In experiments on NaClO4 (Cmcm), the volume is 13.58 Å³/atom (diffraction). With r2SCAN+rVV10, we obtain for orthorhombic NaClO4 a volume per atom of 12.7 Å³ per atom. Calculations on MgB2C2 (Pmma) with DFT (r2SCAN) yield a volume per atom of 9.4 Å³ per atom. Calculations on GaPdLa (I41md) with DFT (r2SCAN) yield a volume per atom of 23.4 Å³ per atom. With DFT (r2SCAN), we obtain for AlTiGe (I41/amd) a volume per atom of 15.9 Å³ per atom.